Simulation summary

compound  symmetry  system  theory  remark  result  observed
AlInGa2O6  P-3m1  -  PBE  -  reciprocal of the direction-averaged inverse hole effective mass 1.614 m₀  -
CuGaSSe  P3m1  -1% biaxial strain in the (11-20) plane  PBE  -  volume per atom 21.3 Å³/atom  -
MoSe2  -  sheet  HSE06@PBE  -  valence band maximum below the vacuum level 5.47 eV  -
S4SnSr2  Ama2  (010) biaxial strain, ε∥ = +2.4%, ε⊥ = 0  PBEsol  -  reciprocal of the direction-averaged inverse hole effective mass 0.827 m₀; total energy per atom referenced to zero strain 8.367 meV atom⁻¹; mean in-plane stress (negative in compression) 2.085 GPa  -
Co2Si-type GeNi2  -  (100) biaxial strain, ε∥ = +1%, ε⊥ = 0  PET-MAD-S 1.6 (machine-learned potential)  -  total energy per atom referenced to zero strain 2.889 meV atom⁻¹; mean in-plane stress (negative in compression) 3.907 GPa  -
Ga2PSb  R3m  at 8 GPa  r2SCAN  -  lowest ω_opt(Γ) (< 0 if imaginary) 49.14 1/cm  -
t-O2Zr  -  ε_biax = +3% in the (110) plane  PBE  without LO-TO splitting  maximum zone-center phonon frequency (no LO-TO splitting) 598 1/cm  unstrained O2Zr (tetragonal, P42/nmc): highest zone-centre phonon = 648 cm⁻¹ (powder, Raman spectroscopy)
C6GeSi3  Cm  (010) biaxial strain, ε∥ = +2.4%, ε⊥ = 0  optB88-vdW  -  density of states N(E) averaged over approximately EF ± 0.2 eV 0.128 states/eV per atom  -